## Hg3Se2 (space group No. 113)
PET-MAD-S 1.6 (machine-learned potential) results
remark: without LO-TO splitting
highest phonon wavenumber at q = 0 (without LO–TO splitting): 223 cm-1

## In2GaAlO6 (space group Cm), +1% biaxial strain in the (001) plane
DFT-PBEsol results
m_e*: 0.21 m₀

## wurtzite AlN (space group P63mc)
GW (G0W0 from PBE) results
computed band gap: 5.8 eV
lab value: band gap = 6.28 eV

## ordered Ba0.5Ca0.5Pd2P2 (space group No. 139)
PET-OMAD-S (machine-learned potential) results
single-crystal elastic constant C44: 36.23 GPa
VRH Poisson's ratio: 0.315
longitudinal sound velocity v_l (polycrystalline): 4.940 km/s
v_t (polycrystal): 2.566 km/s
θ_D from the mean sound velocity: 328.8 K

## Al2NP (space group P-4m2)
RPBE results
lowest optical phonon frequency at Γ (imaginary shown as negative): 207.8 cm-1

## B2 NiAl (space group Pm-3m), -1% uniaxial strain along [111]
DFT (LDA) results
volume: 11 Å³/atom
lab value: unstrained NiAl (Pm-3m): volume = 11.96 Å³/atom (diffraction)

## Ti3Mo5N8 (space group Pmm2)
DFT-PBE results
volume: 10 Å³/atom

## Sn3Si3C4Ge2 (space group P3m1)
DFT (LDA) results
remark: doubtful: it includes the strain energy of another functional's geometry
ΔH_f: 0.5 eV/atom

## NaCl-type lanthanum antimonide, under 2 GPa
LDA (VWN) results
N(E) within ~0.2 eV of E_F: 0.148 states/eV per atom

## AlScPAs (space group No. 25)
SevenNet-0 (machine-learned potential) results
volume: 25 Å³/atom

## luzonite Ga0.75Al0.25As, (001) plane strained biaxially by +2.4%
RPBE+D4 results
m_e*: 0.06 m₀

## Mn3PtN (space group P-4m2)
DFT-PBEsol results
ΔH_f: -0.5 eV/atom

## Zn2NBr, sheet
DFT-PBE results
remark: without LO-TO splitting
highest phonon wavenumber at q = 0 (without LO–TO splitting): 586 cm-1

## zinc thioaluminate (ZnAl2S4), sheet
DFT-PBE results
remark: without LO-TO splitting
highest phonon wavenumber at q = 0 (without LO–TO splitting): 573 cm-1

## CaPbSb4O12 (space group No. 162), +1% [1-100] uniaxial strain
PET-MAD-S 1.6 (machine-learned potential) results
volume: 14 Å³/atom

## Ga5InP6 (space group No. 8), (001) plane strained biaxially by +3%
DFT-PBE results
a: 21.13 Å
lattice parameter b: 4.064 Å
unit-cell edge length c: 6.747 Å
ρ_calc: 3.989 g/cc
average nearest-neighbor distance ⟨d_NN⟩: 2.420 Å
shortest P–X distance (X in the first shell): 2.376 Å

## In3AlN2Sb2 (space group Pmm2)
PET-OMAD-S (machine-learned potential) results
Voigt–Reuss–Hill shear modulus: 10.46 GPa
E_VRH: 29.78 GPa

## NbGeO4 (space group I-4m2)
PET-OMAD-S (machine-learned potential) results
remark: without LO-TO splitting
highest phonon wavenumber at q = 0 (without LO–TO splitting): 651 cm-1

## rock salt vanadium carbide
GFN1-xTB (tight binding) results
volume: 9 Å³/atom
lab value: volume = 9.14 Å³/atom (diffraction)

## Nb2Pd3S8 (space group No. 55)
DFT-PBEsol results
directionally averaged hole effective mass (harmonic mean): 0.742 m₀

## lead palladium oxide (PbPdO2) (space group No. 74)
DFT-PBE results
remark: doubtful
N(E) within ~0.2 eV of E_F: 0.060 states/eV per atom

## hexagonal diamond (carbon)
DFT-r2SCAN results
θ_D from the mean sound velocity: 2286 K
lab value: C (diamond, Fd-3m): Debye temperature = 2200 K (approximate value)

## TiRbSSe (space group No. 25), at the lattice parameters of KTiSSe
DFT-PBEsol results
N(E) within ~0.2 eV of E_F: 0.673 states/eV per atom
Fermi velocity averaged over the Fermi surface: 1.422 10⁵ m/s
degree of spin polarisation around E_F: 75.69 %
maximum spin magnetic moment on a single atom: 0.812 Bohr magnetons

## ordered Ga0.8Al0.2As (space group No. 160), at the lattice parameters of Ga4AlP5
r²SCAN+rVV10 results
m_e*: 0.35 m₀

## ZrTiGe2 (space group P2/m)
DFT-PBE results
volume: 18 Å³/atom

## W3HfC2 (space group No. 194), (0001) plane strained biaxially by -1%
LAK results
N(E) within ~0.4 eV of E_F: 0.637 states/eV per atom

## wurtzite MgTe (space group P63mc), +3% biaxial strain in the (10-10) plane
DFT-PBE results
computed band gap: 2.0 eV
lab value: unstrained MgTe (β, wurtzite, P63mc): band gap = 3.49 eV (direct)

## CrMoC2Te2 (space group No. 10)
DFT-PBEsol results
computed band gap: 0.0 eV

## ordered Ta0.75Nb0.25C (space group No. 65)
MACE-MPA-0 (machine-learned potential) results
remark: without LO-TO splitting
highest phonon wavenumber at q = 0 (without LO–TO splitting): 681 cm-1

## Hg6SSe5 (space group P3m1)
DFT-PBE results
volume: 30 Å³/atom

## AlV2O4 (space group Fd-3m)
DFT-PBEsol results
N(E) within ~0.4 eV of E_F: 0.615 states/eV per atom
degree of spin polarisation around E_F: 3.28 %
maximum spin magnetic moment on a single atom: 0.396 Bohr magnetons

## AlGa2PAs2 (space group No. 44)
mBJ results
directionally averaged hole effective mass (harmonic mean): 0.266 m₀